Computed values

compound	space group	system	theory	remark	result	experiment
antifluorite dipotassium telluride(1 1 1)	-	film 9.5 angstroms in thickness	HSE06@PBE	-	calculated smallest direct gap 2.793 eV	-
cobalt nickel silicide (CoNiSi4)	-	film, in (11-20) orientation,, approximately 9 Å thick, {110} in cubic notation, with iridium replacing the outermost cobalt	GGA-PBEsol	-	density of states within about 0.2 eV of the Fermi level 0.336 states/eV per atom	-
TaNb2V3N6	Amm2	-	PET-OMAD-S (machine-learned potential)	-	bulk modulus 309 GPa	-
C1 Ge1 Si1 Sn1(11-20)	R3m	film 3.7 angstroms in thickness	optB86b-vdW	doubtful: it includes the strain energy of another functional's geometry	surface energy 1.03 J/m2	-
2H-tungsten disulphide	-	nanosheet, 4L	r2SCAN+D3(BJ)	-	ionization energy 5.29 eV	WS2 (R3m): ionisation energy 5.74 eV (film, 1 layer)
rutile germanium oxide(0 0 1)	P42/mnm	film 8.7 angstroms in thickness	PBE+D3(BJ)	-	ionization energy 7.03 eV	-
Hf1 Se1 Te1	-	Bi-for-Te substitution in a sheet, substitution level 1/12	GGA-PBEsol	-	lattice constant a 3.770 Å; height between the outermost atoms 3.584 Å; mean distance from the doped site to its 3 nearest neighbours 3.039 Å; change in area per atom -1.337 %	-
Al4 In2 N5 P1	P3m1	neutral Al-site vacancy (site 4 of 4), 36 atoms per supercell	LDA	-	density of states within about 0.4 eV of the Fermi level 0.066 states/eV per atom	-
niobium tungsten sulfide (NbWS4)	-	nanosheet	GGA-PBEsol	-	lattice constant a 3.231 Å; lattice constant b 5.611 Å; mean distance to the nearest neighbour 2.411 Å; height between the outermost atoms 3.131 Å; mean distance from S to its 3 nearest neighbours 2.427 Å	-
zinc germanium dinitride	R3m	-	PBE0	-	calculated widest gap near the Fermi level 1.002 eV; calculated gap between filled and empty levels 1.002 eV	ZnGeN2 (Pna21): band gap 3.42 eV (powder)
yttrium scandium nitride (YSc2N3)	Immm	-	PET-MAD-S 1.6 (machine-learned potential)	-	energy of formation -2.09 eV/atom	-
epsilon-dititanium nitride	P42/mnm	-	GGA-PBEsol	-	density of states within about 0.4 eV of the Fermi level 0.505 states/eV per atom	-